Sn3Ge4C [P3m1, No. 156]
functional: HSE
computed band gap: 0.0 eV

MoPt2Cu [Pmmm]
functional: mBEEF
computed band gap: 0.0 eV

RbCrF6 [R-3, No. 148]
functional: mBJ
computed band gap: 2.3 eV

BaMn2Sb2 [I4/mmm]
functional: HSE
remark: not the ground state; doubtful: it relaxed to a cell whose proportions differ from the given one's by over 8%
computed band gap: 0.0 eV
expt.: band gap 0.41 eV (tetragonal ThCr2Si2-type, four-probe electrical resistivity)

lutetium tantalate [P2/c, No. 13]
functional: HSE03
computed band gap: 5.8 eV

Cs2RbTlCl4 [I4/mmm, No. 139], +2% strain along [001], no Poisson relaxation
functional: SCAN+rVV10
computed band gap: 4.3 eV

BaNi3Ga2 [P6/mmm, No. 191]
functional: HSE
computed band gap: 0.0 eV

Cs2KCo3Se6 [C2/m, No. 12]
functional: HSE
computed band gap: 1.6 eV